Sc<sub>3</sub>NiCu<sub>2</sub> in Cmmm, +3% (001) biaxial strain by HSE06 -> calculated band gap 0.00 eV
pyrite-type SnO2 in Pa-3, +0.5% uniaxial strain along [111] by rigid-ion Morse (force field) -> cell volume per atom 11.1 Å^3/atom [observed: unstrained SnO2 (P42/mnm): volume = 11.97 Å³/atom (diffraction)]
Ti<sub>4</sub>PdAg in Cmmm by EAM (force field) (remark: doubtful: it relaxed to a cell whose proportions differ from the given one's by over 8%) -> Hill shear modulus 32.95 GPa, Young's modulus (Voigt–Reuss–Hill average) 89.68 GPa, Hill-averaged Poisson ratio 0.361, longitudinal wave speed c<sub>L</sub> in a polycrystal 4.855 km/s, transverse acoustic velocity v<sub>T</sub> in polycrystalline form 2.264 km/s, θ<sub>D</sub> from the mean sound velocity 292.5 K
In<sub>5</sub>As<sub>3</sub>SO<sub>2</sub> in Pmm2 by N12 -> cell volume per atom 26.1 Å^3/atom
PbCl2-type calcium fluoride by LDA -> calculated band gap 7.98 eV [observed: CaF2 (Fm-3m): band gap = 11.8 eV]
In<sub>4</sub>Al<sub>3</sub>As<sub>2</sub>Sb<sub>5</sub> in R3m, uniaxially strained by +3% along [0001], zero transverse strain by HSE06 -> strain energy 8.621 meV/atom, tension-positive uniaxial stress 2.926 GPa
Ta<sub>2</sub>HfAl<sub>9</sub> in Fmmm by optB88-vdW -> enthalpy of formation -0.34 eV/atom
luzonite Cu<sub>3</sub>AsS<sub>4</sub> by r2SCAN+rVV10 -> density of states within about 0.2 eV of the Fermi energy 0.073 states/eV per atom
Mn<sub>2</sub>GeSe<sub>4</sub> in I-42m by r2SCAN (remark: doubtful: it relaxed to a cell whose proportions differ from the given one's by over 8%) -> net spin moment 0.00 μ_B/atom
Sc<sub>2</sub>In<sub>2</sub>AlN<sub>5</sub> in R3m by PBEsol -> lowest zone-centre optic mode frequency (negative when imaginary) 83.83 cm⁻¹, average high-frequency dielectric constant 8.580, lattice thermal conductivity perpendicular to the c axis at 300 K 8.020 W/mK, long-wavelength index of refraction (isotropic average) 2.929, Δn (n<sub>e</sub> − n<sub>o</sub>) -0.029
Rb2AsOF5 in I4mm, +1% biaxial strain in the (110) plane by PBEsol -> strain energy 0.298 meV/atom, mean in-plane stress σ<sub>∥</sub> (positive = tensile) 0.271 GPa
Hg<sub>2</sub>GeSiAs<sub>4</sub> in I-4, +2% [001] uniaxial strain by PBEsol -> lowest zone-centre optic mode frequency (negative when imaginary) 25.65 cm⁻¹
Ga<sub>4</sub>InAl<sub>2</sub>N<sub>7</sub> in R3m by PBEsol (remark: doubtful) -> mean phonon thermal conductivity κ<sub>ph</sub> at a temperature of 300 K 7.036 W/mK, lattice thermal conductivity perpendicular to the c axis at 300 K 7.190 W/mK, directionally averaged lattice thermal conductivity at 300 K without isotope scattering 7.055 W/mK
Pb7Sn3 in C2/m, +2% biaxial strain in the (001) plane by PBEsol -> density of states within about 0.2 eV of the Fermi energy 0.503 states/eV per atom, mean in-plane stress σ<sub>∥</sub> (positive = tensile) 1.434 GPa
InGa<sub>3</sub>Te<sub>2</sub>S<sub>2</sub> in P3m1, +3.38% [1-100]/[11-20] shear strain by HSE06+D3(BJ) -> calculated band gap 0.52 eV
LuH<sub>2</sub>S<sub>2</sub>Cl in P2<sub>1</sub>/m by MACE-MPA-0 (machine-learned potential) (remark: doubtful: it relaxed to a cell whose proportions differ from the given one's by over 8%) -> lowest zone-centre optic mode frequency (negative when imaginary) -27.26 cm⁻¹
LaPdCuGa in R3m by PBEsol -> direction-averaged ρλ 12.34 10⁻¹⁶ Ω m², in-plane ρλ product 9.474 10⁻¹⁶ Ω m², ρ<sub>0λ</sub> along c 31.21 10⁻¹⁶ Ω m², Hill-averaged Poisson ratio 0.349, longitudinal wave speed c<sub>L</sub> in a polycrystal 3.872 km/s, transverse acoustic velocity v<sub>T</sub> in polycrystalline form 1.865 km/s
PbSi<sub>3</sub>Ge<sub>4</sub> in Pm by r2SCAN (remark: without LO-TO splitting) -> highest-frequency Γ mode without LO–TO splitting 454 cm⁻¹
IrPt<sub>2</sub> in I4/mmm by MS0 -> density of states within about 0.2 eV of the Fermi energy 1.607 states/eV per atom, mean carrier speed at the Fermi energy 3.997 10⁵ m/s
AuCuZn in P3m1 by PBEsol (remark: without LO-TO splitting) -> highest-frequency Γ mode without LO–TO splitting 215 cm⁻¹
OsPt<sub>5</sub> in Cmmm by HSE06 -> density of states within about 0.2 eV of the Fermi energy 0.985 states/eV per atom
LaPdIn2Si in Imm2 by HSE06 (remark: without LO-TO splitting) -> highest-frequency Γ mode without LO–TO splitting 324 cm⁻¹
Zr2ZnC in P63/mmc by PBEsol -> C<sub>33</sub> 177.0 GPa, C<sub>44</sub> 13.96 GPa, Hill-averaged Poisson ratio 0.362
Hg₅SSeTe₃ in R3m by HSE12 -> calculated band gap 0.00 eV
InSnF<sub>5</sub> in Immm, +1.5% (001) biaxial strain by PBEsol -> lowest zone-centre optic mode frequency (negative when imaginary) 19.14 cm⁻¹, average high-frequency dielectric constant 2.779, long-wavelength index of refraction (isotropic average) 1.667
SrCaMgAsSb in Cmc2<sub>1</sub> by r2SCAN -> cell volume per atom 29.7 Å^3/atom
Sc3InAl2N6 in P-3m1 by r2SCAN -> incompressibility 224 GPa
NaGaSe<sub>2</sub> in I-42d by HSE06 -> enthalpy of formation -0.99 eV/atom
CdAlAsS in R3m, at the lattice parameters of CdGaAsS by PBEsol -> lowest zone-centre optic mode frequency (negative when imaginary) 54.81 cm⁻¹
copper(II) molybdate-III by r2SCAN (remark: not the ground state) -> b 4.858 angstrom, lattice constant c 5.874 angstrom, density 5.562 g/cm³, mean NN distance 1.834 angstrom, minimum first-shell distance around Mo 1.756 angstrom, first-shell Mo bond distance (max.) 2.321 angstrom [observed: a = 4.737, b = 4.872, c = 5.864 Å (crystal structure determination, on the paper's own axes)]
Pd<sub>3</sub>HfSe<sub>5</sub> in R3 by r2SCAN (remark: without LO-TO splitting) -> highest-frequency Γ mode without LO–TO splitting 219 cm⁻¹
Mn<sub>5</sub>Os in Cmmm by PBEsol (remark: doubtful) -> enthalpy of formation 0.00 eV/atom